First-principles data

Calculations on Na$_6$CrS$_4$ [P6$_3$mc] with DFT (r2SCAN) yield a formation energy of -1.17 eV/atom. Calculations on tetragonal YC2 [I4/mmm] (+1% uniaxial strain along [110]) with hybrid DFT (HSE06) yield a calculated band gap of 0.00 eV. Experimentally, unstrained YC2 (I4/mmm) has a band gap of 0 eV (a metal, no gap). Calculations on 3R-MoS$_2$ [R3m] (applied [1$\bar{1}$00]–[0001] shear of +1.5%) with r²SCAN+rVV10 (remark: doubtful) yield an electron effective mass of 0.63 m_e. Experimentally, MoS2 (P63/mmc) has an electron mass of 0.85 m_e (approximate, electron-doped surface layer, density of order 1e13 cm-2, ARPES). With HSE12, we obtain for Rh$_8$Ge [I4/mmm] a density of states within about 0.2 eV of the Fermi level of 0.802 states/eV per atom. With PET-MAD-S 1.6 (machine-learned potential), we obtain for IrGa$_4$Al [I4/mcm] (biaxially strained by -3.6% in the (001) plane) a volume of 15.6 Å³/atom. With DFT (r2SCAN), we obtain for Sn$_2$Ge$_5$Se$_3$Te$_4$ [Cm] a volume of 28.4 Å³/atom. With hybrid DFT (HSE06), we obtain for In$_3$AlGa$_2$As$_3$Sb$_3$ [P31m] a calculated band gap of 0.47 eV. Calculations on IrTe$_6$Br$_3$ [R$\bar{3}$c] with r²SCAN+rVV10 yield a calculated band gap of 1.27 eV. With DFT (r2SCAN), we obtain for Ti$_2$Fe [I4/mmm] (biaxially strained by +1.5% in the (110) plane) a density of states within about 0.2 eV of the Fermi level of 1.098 states/eV per atom, a mean Fermi velocity of 2.546 10⁵ m/s, an energy relative to the unstrained cell of 3.778 meV/atom and a mean in-plane stress, positive in tension of 3.275 GPa. Calculations on UNi2Al3 [P6/mmm] with DFT (LDA) (remark: not the ground state; without LO-TO splitting) yield a highest zone-center phonon of 548 cm-1. With DFT (PBEsol), we obtain for RbFeF$_6$ [R$\bar{3}$m] (fixed RbRuF$_6$ cell) (remark: doubtful: two programs disagree under PBEsol) a Poisson's ratio (Hill average) of 0.302, a longitudinal speed of sound in a polycrystal of 2.197 km/s, a transverse speed of sound in a polycrystal of 1.169 km/s and an elastic Debye temperature of 153.1 K. Calculations on Sr$_2$CdO$_3$ [I4/mmm] with vdW-DF-C09 (remark: doubtful) yield a hole mass (harmonic mean over directions) of 1.234 m_e.